DFT results

r2SCAN predicts that a neutral interstitial H atom in FeB-type titanium monoboride (32-atom cell) has a density of states within about 0.4 eV of the Fermi level of 0.454 states/eV per atom.
r2SCAN gives TaVC (space group P3m1) a density of states within about 0.4 eV of the Fermi level of 0.408 states/eV per atom.
PBEsol predicts that a neutral Cd vacancy in Na5Cd2As3 (space group I4/mmm) (30-atom cell) has a density of states within about 0.4 eV of the Fermi level of 0.407 states/eV per atom.
r2SCAN gives a neutral N interstitial in ordered Zr₀.₅Ti₀.₅N (space group P3m1) (36-atom cell) a density of states within about 0.4 eV of the Fermi level of 0.290 states/eV per atom.
vdW-DF-C09 gives TiMoN₂ (space group P-3m1) a density of states within about 0.4 eV of the Fermi level of 0.339 states/eV per atom.
r2SCAN gives substitutional Fe on the Ru site (8-fold site) in Hf₃Ru₂ (space group P-3) (1 in 12) a density of states within about 0.4 eV of the Fermi level of 0.735 states/eV per atom.
PBE gives C14 CaMg₂ (remark: doubtful) a density of states within about 0.4 eV of the Fermi level of 0.731 states/eV per atom.
LDA predicts that ordered Sn₁.₅Ge₀.₅C (space group P6₃mc) has a density of states within about 0.4 eV of the Fermi level of 0.172 states/eV per atom.
rev-vdW-DF2 gives TaMoS₄ (space group P-6m2) a density of states within about 0.4 eV of the Fermi level of 0.334 states/eV per atom.
PBEsol predicts that substitutional N on the C site in Y₂CH₂ (space group P-3m1) (1 in 6) has a density of states within about 0.4 eV of the Fermi level of 0.204 states/eV per atom.
WC gives TiTaCo₆ (space group P4/mmm) a density of states within about 0.4 eV of the Fermi level of 1.169 states/eV per atom.
PBEsol predicts that Na₂FeZnAs₂ (space group P-4m2) (remark: not the ground state) has a density of states within about 0.4 eV of the Fermi level of 0.621 states/eV per atom, a spin polarisation near the Fermi level of -62.09 % and a largest spin moment on one atom of 2.607 μB.
r2SCAN gives a neutral vanadium monovacancy (4-fold site) in VCoNiSi₃ (space group R3m) (36-atom cell) a density of states within about 0.4 eV of the Fermi level of 0.312 states/eV per atom.
PBEsol gives a neutral N interstitial in TiSi (space group Cmmm) (32-atom cell) a density of states within about 0.4 eV of the Fermi level of 0.601 states/eV per atom.
WC predicts that substitutional Si on the Co site in spinel copper cobalt sulfide (25% Si) has a density of states within about 0.4 eV of the Fermi level of 0.489 states/eV per atom.
PBE predicts that a neutral Si-on-C antisite (next to 4 V) in VSiC₂ (space group P3m1) (32-atom cell) (remark: doubtful: the average over energy may be far from the value at the Fermi level itself, and can even change the other way) has a density of states within about 0.4 eV of the Fermi level of 0.443 states/eV per atom.
PBE gives substitutional Y on the Zr site in ZrTaC₂ (space group R-3m) (1 in 7) a density of states within about 0.4 eV of the Fermi level of 0.275 states/eV per atom.
r2SCAN gives WMoAl10 (space group P312) a density of states within about 0.4 eV of the Fermi level of 0.175 states/eV per atom.
PBE gives substitutional S on the N site (next to 1 Hf, 4 Ti and 1 Zr) in Hf₂ZrTi₃N₆ (space group P2/m) (16.7% S) a density of states within about 0.4 eV of the Fermi level of 0.467 states/eV per atom.
GFN1-xTB (tight binding) predicts that Si7C (space group Amm2) has a density of states within about 0.4 eV of the Fermi level of 0.173 states/eV per atom.
PBEsol+U predicts that substitutional O on the N site (site 1 of 2) in beta-dichromium nitride (1 in 9) has a density of states within about 0.4 eV of the Fermi level of 1.010 states/eV per atom.
PBE gives Hf3ZrAl12 (space group Amm2) (remark: doubtful: it relaxed to a cell whose proportions differ from the given one's by over 8%) a density of states within about 0.4 eV of the Fermi level of 0.264 states/eV per atom and an energy of mixing from ZrAl3 and HfAl3 in the I4/mmm structure of 0.036 meV/atom.
PBE gives TaSiAs (space group P4/nmm) a density of states within about 0.4 eV of the Fermi level of 0.252 states/eV per atom.
PBE gives Co₂PtNiSi₄ (space group Pm) a density of states within about 0.4 eV of the Fermi level of 0.290 states/eV per atom.
PBE+SOC gives molybdenum mononitride (MoN) (space group P6₃/mmc) a density of states within about 0.4 eV of the Fermi level of 0.420 states/eV per atom.
WC predicts that substitutional Cl on the Se site in Cu₃Se₂ (space group P-42₁m) (12.5% Cl) has a density of states within about 0.4 eV of the Fermi level of 0.485 states/eV per atom.
LDA predicts that Fe3Ni5B4 (space group Pm) has a density of states within about 0.4 eV of the Fermi level of 0.832 states/eV per atom, a spin polarisation near the Fermi level of -30.82 % and a largest spin moment on one atom of 1.812 μB.
r2SCAN gives a neutral Mn monovacancy in manganese diselenide (MnSe₂) (space group Pa-3) (24-atom cell) a density of states within about 0.4 eV of the Fermi level of 0.561 states/eV per atom, a spin polarisation near the Fermi level of -17.19 %, a net spin moment of the cell of 17.17 μB and a largest spin moment on one atom of 3.522 μB.
AM05 gives body-centered tetragonal indium a density of states within about 0.4 eV of the Fermi level of 0.425 states/eV per atom, a Drude plasma energy (mean over directions) of 10.84 eV, a Drude plasma energy (in the basal plane) of 10.97 eV, a Drude plasma energy (along c) of 10.57 eV, a resistivity times mean free path, ρλ (mean over directions) of 6.765 10⁻¹⁶ Ω m² and a resistivity times mean free path, ρλ (in the basal plane) of 6.583 10⁻¹⁶ Ω m². Measurements on it find a plasma energy of 10.9 eV (unrestricted Drude plus two-Lorentz fit).
LAK gives TaNb₂W₃C₅ (space group Cm) a density of states within about 0.4 eV of the Fermi level of 0.361 states/eV per atom.
WC predicts that PtCdAl4 (space group C2/m) has a density of states within about 0.4 eV of the Fermi level of 0.320 states/eV per atom.
r²SCAN+rVV10 predicts that substitutional Cl on the Te site in WTiS₂Te₂ (space group P-6m2) (25% Cl) has a density of states within about 0.4 eV of the Fermi level of 0.327 states/eV per atom, a spin polarisation near the Fermi level of -15.08 %, a net spin moment of the cell of 1.856 μB and a largest spin moment on one atom of 0.797 μB.